Simulation summary

- Ba3SrTa2O9 [P63/m], neutral Ba vacancy (6-fold site), 30-atom cell: DFT-r2SCAN (remark: doubtful) net spin moment of the cell 1.996 μB
- Y2Si2O7 [P43212, #96]: DD-RSH-CAM computed band gap 9.01 eV
- Na2PdH6 [Fm-3m]: DFT-PBEsol volume 10.5 Å³ per atom
- YZrAs (100) [P4/nmm, #129], 6.1 Å slab: AM05 (remark: doubtful: it includes the strain energy of another functional's geometry) surface energy 1.63 J/m²
- La4Zr3O12 [R-3], Cl substituting for O (4-fold site), 1 in 24: r2SCAN+D3(BJ)-ATM (remark: doubtful: it includes the strain energy of another functional's geometry) substitution energy 3.86 eV
- Rb3NaMo2O8 [P-3m1], W substituting for Mo, 1 in 6: WC computed widest gap near the Fermi level 4.534 eV, computed gap between filled and empty levels 4.534 eV [measured: undoped Rb3NaMo2O8 (P-3m1): optical gap = 4.84 eV (UV-vis-NIR diffuse reflectance edge)]
- Cs4TlCl5 [I4, #79]: r2SCAN+SOC computed smallest direct gap 4.252 eV
- Hf3Zr3VBi2 [P31m, #157]: DFT-HSE06 (remark: doubtful: the average over energy may be far from the value at the Fermi level itself, and can even change the other way) density of states within about 0.4 eV of the Fermi level 0.597 states/eV per atom
- LuPtSn (10-10) [P-62m, #189], 6.4 Å slab: DFT-PBEsol work function 3.65 eV
- Ru4CuAl5 (101) [P4/mmm, #123], 11.8 Å slab: DFT (LDA) density of states within about 0.2 eV of the Fermi level 0.681 states/eV per atom
- ordered W0.5Mo0.5Al (110) [P4mm, #99], 6.8 Å slab: DFT-r2SCAN mean distance to the nearest neighbour 2.632 Å, distance between the film's outermost nuclei 4.776 Å, shortest distance between two atoms 2.549 Å
- V6RhCu [Pm-3, #200], substitutional Pt impurity at the Rh site, on 1 of 4 sublattice sites: PET-OMat-S (machine-learned potential) substitution energy -0.49 eV
- BaBi2F12 [P-1], sheet, 1 layer: r2SCAN+D3(BJ) electron affinity 7.33 eV
- Ba5Nb4O15 [P-3m1, #164]: PBEsol0 computed widest gap near the Fermi level 4.844 eV, computed gap between filled and empty levels 4.844 eV [measured: band gap = 3.59 eV (powder, UV-vis diffuse reflectance)]
- Sr2AsPF2 [Pm, #6]: MS1 (remark: doubtful: it includes the strain energy of another functional's geometry) energy of mixing from SrAsF and SrPF in the Cmcm structure 8.358 meV/atom
- Ti4FeRu3Al8 [P-43m]: DFT-PBEsol formation energy -0.51 eV per atom
- Ir2SnB2 [I4/mmm, #139]: optPBE-vdW density of states within about 0.4 eV of the Fermi level 0.334 states/eV per atom
- Ir4Rh [C2/m, #12], substitutional Pd impurity at the Rh site, on 1 of 6 sublattice sites: DFT-r2SCAN lattice constant a 8.583 Å, lattice constant b 3.836 Å, lattice constant c 6.068 Å, mean distance from the doped site to its 12 nearest neighbours 2.733 Å, change in volume per atom 0.240 %
- Fr4NaAg3S4 [C2/m, #12]: DFT-r2SCAN hole mass (harmonic mean over directions) 1.239 m_e, energy of mixing from FrAgS and FrNaS in the Cmcm structure -1.470 meV/atom
- AlBP2 (100) [Pmn21, #31], 8.6 Å slab: DFT-r2SCAN surface energy 0.65 J/m²
- Ga5AlAs5Sb [Cm, #8], substitutional S impurity at the Sb site, on 1 of 4 sublattice sites: DFT-HSE06 (remark: doubtful: it includes the strain energy of another functional's geometry) substitution energy 0.09 eV
- Mo4Rh8CoNi3 [Cm, #8]: DFT-HSE06 density of states within about 0.4 eV of the Fermi level 0.477 states/eV per atom, spin polarisation near the Fermi level 2.81 %, largest spin moment on one atom 2.217 μB
- ordered Hf0.5Zr0.5Zn2 (100) [Immm, #71], 4.3 Å slab: r2SCAN+SOC surface energy 1.65 J/m²
- Mg3La2Co2 (100) [C2/m, #12], 14.9 Å slab: DFT-r2SCAN surface energy 0.72 J/m²
- TiMnRhGe [F-43m], (110) surface, 8.4 Å film: DFT-PBEsol work function 4.45 eV
- B4Te3SeS4 [P1, #1]: rVV10 hole mass (harmonic mean over directions) 0.195 m_e
- KBiS2 (10-10) [P-3m1, #164], 3.5 Å slab: TPSS (remark: doubtful: it includes the strain energy of another functional's geometry) surface energy 0.47 J/m²
- In2GaP2As [Cm, #8], neutral In-site vacancy (site 4 of 4), cell size N_atoms = 36: DFT-r2SCAN (remark: doubtful: the moment doesn't fit the electron count, so bands are partly filled on this k-mesh) net spin moment of the cell 0.667 μB, largest spin moment on one atom 0.421 μB
- 2H-AgAlO2, substitutional As impurity at the Al site, on 1 of 8 sublattice sites: DFT-PBEsol computed widest gap near the Fermi level 0.260 eV, computed gap between filled and empty levels 0.260 eV [measured: undoped AgAlO2 (β, cristobalite type): band gap = 2.83 eV]
- MgZrPd2, (110) slab, around 9 angstroms thick, outermost magnesium swapped out for gallium: MS1 work function 3.92 eV
- InMn2GaO6 [R3, #146], substitutional F impurity at the O site (3-fold site), on 1 of 24 sublattice sites: DFT-r2SCAN substitution energy -0.67 eV
- Y2Au2Bi (100) [P4/mbm, #127], 11.8 Å slab: rev-vdW-DF2 work function 3.90 eV